DFT results

When Ra2CuWO6 [I4/mmm] is calculated with DFT (r2SCAN), the magnetic moment is 0.00 Bohr magnetons per atom.
We ran RPBE on rock-salt titanium nitride [Fm-3m] (compare: elements) and found that its V_RPBE is 9.76 A^3/atom and its RPBE formation energy is -1.522 eV per atom. Measurements on it find a volume of 9.49 Å³/atom (diffraction) and a formation enthalpy of -336 kJ/mol (NaCl type, 298 K).
When EuPtIn [Pnma] is calculated with DFT (r2SCAN), the E_form is -0.96 eV per atom.
When CsCl-type rubidium iodide is calculated with hybrid DFT (HSE06), the V/N is 44.5 A^3/atom. Experiment gives RbI (Fm-3m) a volume of 49.21 Å³/atom (diffraction).
When LiPdHg2Bi2 [P4_222] is calculated with DFT-PBE, the magnetic moment is 0.00 Bohr magnetons per atom.
We ran DFT (r2SCAN) on Zr3Fe4Ge4 [I4/mmm] and found that its volumetric mass density is 7.46 g/cm^3, its E_compound − E_competing phases is 12 meV/atom, its atomization energy per atom is 5.17 eV per atom and its Fermi-level density of states is 0.37 per eV per atom.
We ran r²SCAN+rVV10 on calcium diantimonide [P2_1/m] and found that its V/N is 28.7 A^3/atom.
When Ra2AcSbO6 [R3] is calculated with r²SCANh, the calculated energy gap is 4.31 eV.
When Rb2PbF6 [Fm-3m] is calculated with hybrid DFT (HSE06), the calculated smallest direct band-gap energy Eg,dir is 5.63 eV.
We ran r²SCAN+rVV10 on CuAsSe2 [Cm] and found that its calculated energy gap is 0.00 eV.
When gallium monochloride [Cmcm] is calculated with DFT-PBE, the E_form is -0.74 eV per atom.
When Ag2Pb3Se4 [R-3m] (temperature: 300) is calculated with PET-MAD, anharmonic (SCPH), static frequency at 300 K, on a structure that the potential relaxed and DFT didn't, the static frequency of the lowest Γ-point optical phonon at 300 K from SCPH with a machine-learned potential is 26 1/cm.